{"compound": "InBAlN3", "space_group": "#156", "method": "GGA-PBEsol", "cell volume per atom [Å³/atom]": 10.5}
{"compound": "NiCuZn2", "space_group": "#47", "system": "+1.2% biaxial strain in the (010) plane", "method": "vdW-DF-cx", "cell volume per atom [Å³/atom]": 12.0}
{"compound": "ZrSiC2", "space_group": "P63mc", "method": "revPBE", "cell volume per atom [Å³/atom]": 13.7}
{"compound": "ordered Zr0.5Ti0.5O2", "space_group": "#119", "system": "-1.6% biaxial strain in the (001) plane", "method": "GGA-PBE", "cell volume per atom [Å³/atom]": 13.0}
{"compound": "PtIn2", "space_group": "#140", "method": "GGA-PBE", "cell volume per atom [Å³/atom]": 21.2, "measured": "PtIn2 (Fm-3m): volume 21.37 Å³/atom (diffraction)"}
{"compound": "cubic Ba2BiTaO6", "system": "+1% uniaxial strain along [001]", "method": "PET-OMat-S (machine-learned potential)", "cell volume per atom [Å³/atom]": 16.5}
{"compound": "PtNiGe", "space_group": "Pm", "system": "-0.8% biaxial strain in the (010) plane", "method": "PET-OMat-S (machine-learned potential)", "cell volume per atom [Å³/atom]": 14.3}
{"compound": "AlB2-type LuSi2", "system": "+1.5% biaxial strain in the (0001) plane", "method": "MACE-MPA-0 (machine-learned potential)", "cell volume per atom [Å³/atom]": 18.0, "measured": "unstrained LuSi2 (P6/mmm): volume 16.31 Å³/atom (diffraction)"}
{"compound": "Pb2FeH6", "space_group": "#225", "method": "revPBE", "cell volume per atom [Å³/atom]": 11.6}
{"compound": "LaYCu2Sb4", "space_group": "#99", "system": "-2.4% biaxial strain in the (110) plane", "method": "GGA-PBEsol", "cell volume per atom [Å³/atom]": 22.2}
{"compound": "NbN", "space_group": "#109", "method": "SevenNet-0 (machine-learned potential)", "cell volume per atom [Å³/atom]": 11.1, "measured": "NbN (Fm-3m): volume 10.57 Å³/atom (diffraction)"}
{"compound": "rock-salt InAs", "method": "r²SCAN", "cell volume per atom [Å³/atom]": 23.0, "measured": "InAs (F-43m): volume 27.79 Å³/atom (diffraction)"}
{"compound": "T′-La2PdO4", "space_group": "I4/mmm", "method": "GGA-PBE", "cell volume per atom [Å³/atom]": 15.1, "measured": "volume 14.82 Å³/atom (diffraction)"}
{"compound": "Ge2Si", "space_group": "#156", "method": "GGA-PBE", "cell volume per atom [Å³/atom]": 22.7}
{"compound": "Y2Sc3N5", "space_group": "#12", "method": "GGA-PBE", "cell volume per atom [Å³/atom]": 12.9}
{"compound": "Pt7Si4", "space_group": "P-6m2", "method": "PW91", "cell volume per atom [Å³/atom]": 16.0}